DFT results

ScCdSn (Cmmm)
functional: r2SCAN+rVV10
computed band gap: 0.00 eV

Sn16O31Se (Fmm2)
functional: r2SCANh
computed band gap: 1.40 eV

AgHg<sub>2</sub>InTe<sub>4</sub> (I-42m)
functional: r2SCANh
computed band gap: 0.50 eV

ordered Rb0.5K1.5TeO3 (P-3)
functional: DFT (r2SCAN)
computed band gap: 3.88 eV

CsSiTe<sub>3</sub> (Cc)
functional: hybrid DFT (HSE06)
computed band gap: 1.94 eV

Hf<sub>24</sub>ZrGe<sub>7</sub>O<sub>64</sub> (P-42m)
functional: hybrid DFT (HSE06)
computed band gap: 6.36 eV

Ca<sub>2</sub>Ti<sub>3</sub>O<sub>8</sub> (C2/m)
functional: DD-RSH-CAM
computed band gap: 5.86 eV

CaAgAsO4 (Cmcm)
functional: DD-r2SCANH with spin-orbit coupling
computed band gap: 4.50 eV

CaGeN (R-3m)
functional: hybrid DFT (HSE06)
computed band gap: 0.11 eV

polonium(IV) oxide (Fm-3m)
functional: DFT (r2SCAN)
computed band gap: 1.95 eV

K<sub>2</sub>ZnGeSe<sub>4</sub> (I-42m)
functional: hybrid DFT (HSE06)
computed band gap: 2.62 eV

CuMg<sub>2</sub>InS<sub>4</sub> (I-42m)
functional: hybrid DFT (HSE06)
computed band gap: 2.41 eV

Y<sub>4</sub>N<sub>2</sub>Te<sub>2</sub>S (C2/m)
functional: hybrid DFT (HSE06)
computed band gap: 1.55 eV

Ni<sub>2</sub>ZrIn (P6<sub>3</sub>/mmc)
functional: DFT (r2SCAN)
computed band gap: 0.00 eV

CaGe<sub>2</sub>Cl<sub>6</sub> (P2<sub>1</sub>/c)
functional: r2SCAN+rVV10
computed band gap: 4.14 eV

α-cristobalite SiO2 (P41212)
functional: r2SCAN+rVV10
computed band gap: 6.35 eV
measured: SiO2 (phase not stated): band gap 9.0 eV (indirect)

Cs3BAs2 (C2/c)
functional: hybrid DFT (HSE06)
computed band gap: 2.19 eV
measured: Cs3BAs2 (monoclinic): band gap 1.8 eV (single crystal)

sodium tetrachloroindate (C2/m)
functional: G0W0 with spin-orbit coupling
computed band gap: 6.03 eV

KBa<sub>4</sub>Sb<sub>3</sub>O (I4/mcm)
functional: r2SCAN+rVV10
computed band gap: 1.30 eV

Ba<sub>8</sub>CaSn<sub>7</sub>O<sub>16</sub> (P1)
functional: r2SCANh
computed band gap: 2.29 eV

ordered MgTe<sub>0.2</sub>Se<sub>0.8</sub> (I-4m2)
functional: G0W0 with spin-orbit coupling
computed band gap: 3.66 eV

Al<sub>5</sub>As<sub>3</sub>S<sub>3</sub> (Cm)
functional: HSE06+D3
computed band gap: 2.33 eV

CdSb<sub>4</sub>Te<sub>7</sub> (P-3m1)
functional: HSE06+D3
computed band gap: 0.18 eV

ordered MgSe<sub>0.5</sub>S<sub>0.5</sub> (R-3m)
functional: HSEsol
computed band gap: 2.88 eV

Ag<sub>2</sub>HgSiSe<sub>4</sub> (I-4)
functional: DD-r2SCANH with spin-orbit coupling
computed band gap: 1.37 eV

GaIr3O8 (Immm)
functional: DFT (r2SCAN)
computed band gap: 0.00 eV

In27P26N (F-43m)
functional: DD-r2SCANH with spin-orbit coupling
computed band gap: 0.96 eV

zirconium tungstate (C2/m)
functional: G0W0 with spin-orbit coupling
computed band gap: 5.22 eV
measured: ZrW2O8 (P213): band gap 4.0 eV

GaAlTe2 (P-6m2)
functional: hybrid DFT (HSE06)
computed band gap: 1.47 eV

Al<sub>2</sub>Te<sub>2</sub>S (Pmmn)
functional: G0W0 with spin-orbit coupling
computed band gap: 2.95 eV

Ba<sub>16</sub>Cu<sub>31</sub>InO<sub>32</sub> (C2/m)
functional: hybrid DFT (HSE06)
computed band gap: 1.80 eV

CdSb2 (I4122)
functional: hybrid DFT (HSE06)
computed band gap: 0.41 eV